Calculated properties

Compound	Space group	Case	Theory	Volume [Å³ per atom]	measured
NaCl-type calcium selenide	-	+2.25% uniaxial deformation along [001]	GGA-PBE	26.9	-
RbLaO₂ (rubidium lanthanum oxide)	R3̄m, no. 166	at 7.5 gigapascals	PET-OMAD-S (machine-learned potential)	17.5	RbLaO2 (R-3m) at ambient pressure: volume = 19.82 Å³/atom (diffraction)
α-germanium telluride	-	biaxially strained by -2.4% in the (0001) plane	PET-OMAD-S (machine-learned potential)	25.6	unstrained GeTe (Fm-3m): volume = 27.16 Å³/atom (diffraction)
MoGeSi	I4mm	-	GGA-PBEsol	14.0	-